First-principles data

According to DFT-PBEsol, Co2Al5 (space group R-3m) (spins ferromagnetic) has a lattice constant a of 2.757 Å, a lattice constant c of 43.70 Å, a density of 4.376 g/cm³ and a mean distance to the nearest neighbour of 2.527 Å. Measurements on Co2Al5 (P63/mmc) find a density of 4.329 g/cm³ (X-ray).

At the DFT-r2SCAN level, VIn2AlO6 (space group R3) shows a lattice constant a of 5.222 Å, a lattice constant c of 13.69 Å, a density of 6.220 g/cm³ and a mean distance to the nearest neighbour of 1.971 Å.

At the HSE06+D3 level, Ag2LiPCl6 (space group R3, #146) (-3% biaxial strain in the (0001) plane) shows a lattice constant a of 6.917 Å, a lattice constant c of 23.45 Å, a density of 2.390 g/cm³, a mean distance to the nearest neighbour of 2.183 Å, a shortest distance from Cl to its first shell of neighbours of 2.020 Å and a longest distance from Cl to its first shell of neighbours of 2.562 Å.

According to DFT-r2SCAN, BiCo2F9 (space group P321) has a lattice constant a of 5.037 Å, a lattice constant c of 7.283 Å, a density of 5.166 g/cm³ and a mean distance to the nearest neighbour of 1.940 Å.

According to DFT-r2SCAN, WCo2 (space group C2/m) (at 6 GPa) has a lattice constant a of 8.040 Å, a lattice constant b of 3.564 Å, a lattice constant c of 5.110 Å, a density of 14.34 g/cm³, a mean distance to the nearest neighbour of 2.476 Å and a shortest distance from W to its first shell of neighbours of 2.453 Å.

At the DFT-PBEsol level, CdPdMnTi (space group Pmmm, #47) (-0.75% biaxial strain in the (010) plane) (remark: doubtful) shows a lattice constant a of 3.529 Å, a lattice constant b of 4.056 Å, a lattice constant c of 4.204 Å, a density of 8.874 g/cm³, a mean distance to the nearest neighbour of 2.688 Å and a shortest distance from Ti to its first shell of neighbours of 2.688 Å.

At the DFT-r2SCAN level, Nb3B4 (space group Immm, #71) (+2% biaxial strain in the (100) plane) shows a lattice constant a of 3.113 Å, a lattice constant b of 3.368 Å, a lattice constant c of 14.38 Å, a density of 7.093 g/cm³, a mean distance to the nearest neighbour of 2.088 Å and a shortest distance from B to its first shell of neighbours of 1.830 Å. In experiments on Nb3B4 (Immm), a = 3.137, b = 3.305, c = 14.82 Å (diffraction, on the paper's own axes). In experiments on unstrained Nb3B4 (Immm), the density is 7.3 g/cm³.

At the DFT-PBEsol level, InPtLi2 (space group F-43m, #216) shows a lattice constant a of 6.290 Å, a density of 8.643 g/cm³ and a mean distance to the nearest neighbour of 2.724 Å.

According to DFT-r2SCAN, ilmenite-type SnZnO3 (+0.5% uniaxial strain along [0001]) has a lattice constant a of 5.304 Å, a lattice constant c of 14.15 Å, a density of 6.709 g/cm³, a mean distance to the nearest neighbour of 2.036 Å, a shortest distance from Zn to its first shell of neighbours of 2.034 Å and a longest distance from Zn to its first shell of neighbours of 2.297 Å. When unstrained SnZnO3 (R-3) is measured, a = 5.284, c = 14.091 Å (powder, X-ray diffraction).

At the DFT-r2SCAN level, Al3Zn5La2 (space group P-4m2, #115) (at 4.5 GPa) shows a lattice constant a of 4.272 Å, a lattice constant c of 10.35 Å, a density of 6.030 g/cm³, a mean distance to the nearest neighbour of 2.642 Å, a shortest distance from La to its first shell of neighbours of 3.243 Å and a longest distance from La to its first shell of neighbours of 3.406 Å.

At the DFT-r2SCAN level, BeCdPb2As4 (space group I-4) (-1.2% uniaxial strain along [110]) shows a lattice constant a of 5.894 Å, a lattice constant c of 12.15 Å, a density of 6.575 g/cm³, a mean distance to the nearest neighbour of 2.433 Å, a shortest distance from Cd to its first shell of neighbours of 2.629 Å and a longest distance from Cd to its first shell of neighbours of 2.632 Å.

According to DFT-PBEsol, PbP2O6 (space group P-31m, #162) (at 7.5 GPa) has a lattice constant a of 4.522 Å, a lattice constant c of 5.405 Å, a density of 6.335 g/cm³, a mean distance to the nearest neighbour of 1.785 Å and a mean distance from the P site to its 6 nearest neighbours of 1.700 Å. In experiments on PbP2O6 (amorphous) at ambient pressure, the density is 5 g/cm³ (melt-quenched glass).

According to r2SCAN+D3(BJ), Sn3HfS4Se2Te2 (space group Cm, #8) (-0.8% biaxial strain in the (001) plane) has a lattice constant a of 12.53 Å, a lattice constant b of 7.500 Å, a lattice constant c of 9.101 Å, a density of 5.719 g/cm³, a mean distance to the nearest neighbour of 2.620 Å and a shortest distance from Sn to its first shell of neighbours of 2.603 Å.

According to r2SCAN+D3(BJ), C7H8Se (space group P21, #4) has a lattice constant a of 5.518 Å, a lattice constant b of 4.817 Å, a lattice constant c of 12.86 Å, a density of 1.678 g/cm³, a mean distance to the nearest neighbour of 1.153 Å and a β of the conventional cell of 97.84 °.

At the DFT-HSE06 level, hexagonal NiSrO3 (space group P63/mmc, #194) (+2.4% biaxial strain in the (11-20) plane) shows a lattice constant a of 5.467 Å, a lattice constant c of 4.846 Å, a density of 5.240 g/cm³, a mean distance to the nearest neighbour of 2.020 Å, a shortest distance from Ni to its first shell of neighbours of 1.857 Å and a longest distance from Ni to its first shell of neighbours of 1.859 Å. Measurements on unstrained NiSrO3 (P63/mmc) find a = 5.355, c = 4.86 Å.

At the DFT-PBEsol level, FeNi3Cu4 (space group I4/mmm) (at 15 GPa) shows a lattice constant a of 3.415 Å, a lattice constant c of 14.07 Å, a density of 9.838 g/cm³, a mean distance to the nearest neighbour of 2.415 Å and a mean distance from the Fe site to its 12 nearest neighbours of 2.450 Å.

According to DFT-r2SCAN, AlWMo4 (space group C2/m, #12) (-1% biaxial strain in the (001) plane) has a lattice constant a of 9.794 Å, a lattice constant b of 3.114 Å, a lattice constant c of 6.355 Å, a density of 10.74 g/cm³, a mean distance to the nearest neighbour of 2.678 Å and a shortest distance from Mo to its first shell of neighbours of 2.659 Å.

At the HSE06+D3 level, C14H14N4O6 (space group P-1, #2) (at 0.5 GPa) shows a lattice constant a of 3.681 Å, a lattice constant b of 7.405 Å, a lattice constant c of 12.28 Å, a density of 1.675 g/cm³, a mean distance to the nearest neighbour of 1.133 Å and a shortest distance from N to its first shell of neighbours of 1.017 Å. As measured, C14H14N4O6 (P-1) has a = 3.671, b = 7.603, c = 12.478 Å (single crystal, 100 K, single-crystal X-ray diffraction, on the paper's own axes).

At the DFT-r2SCAN level, Al9NiRu2Ti4 (space group P4mm, #99) (+3% uniaxial strain along [001]) shows a lattice constant a of 3.864 Å, a lattice constant c of 15.96 Å, a density of 4.845 g/cm³, a mean distance to the nearest neighbour of 2.700 Å, a shortest distance from Ni to its first shell of neighbours of 2.656 Å and a longest distance from Ni to its first shell of neighbours of 2.733 Å.

At the DFT-r2SCAN level, Pb7Se3Te4 (space group R-3m, #166) (-0.8% uniaxial strain along [0001]) shows a lattice constant a of 4.526 Å, a lattice constant c of 76.68 Å, a density of 8.050 g/cm³, a mean distance to the nearest neighbour of 3.159 Å, a shortest distance from Se to its first shell of neighbours of 3.110 Å and a longest distance from Se to its first shell of neighbours of 3.113 Å.

At the DFT-r2SCAN level, ZnMgO2 (space group C2/m, #12) (-1.5% biaxial strain in the (001) plane) shows a lattice constant a of 19.36 Å, a lattice constant b of 2.953 Å, a lattice constant c of 5.238 Å, a density of 5.421 g/cm³, a mean distance to the nearest neighbour of 2.089 Å and a shortest distance from Zn to its first shell of neighbours of 2.103 Å.

According to r2SCAN+D3(BJ), C18H10Cl2N2O4 (space group P21/c, #14) (at 4 GPa) has a lattice constant a of 11.89 Å, a lattice constant b of 3.385 Å, a lattice constant c of 17.09 Å, a density of 2.075 g/cm³, a mean distance to the nearest neighbour of 1.199 Å and a change in volume of -13.66 %.

According to HSE06+D3, C7H9NO2Se (space group P1, #1) has a lattice constant a of 5.170 Å, a lattice constant b of 8.330 Å, a lattice constant c of 9.889 Å, a density of 1.817 g/cm³, a mean distance to the nearest neighbour of 1.186 Å and a shortest distance from N to its first shell of neighbours of 1.022 Å.

According to DFT-HSE06, MgAgAs-type PtTiGe has a lattice constant a of 5.930 Å, a density of 10.05 g/cm³, a mean distance to the nearest neighbour of 2.568 Å, a shortest distance from Ge to its first shell of neighbours of 2.568 Å and a longest distance from Ge to its first shell of neighbours of 2.568 Å. Experiment gives PtTiGe (F-43m) a = 5.935 Å (powder, diffraction).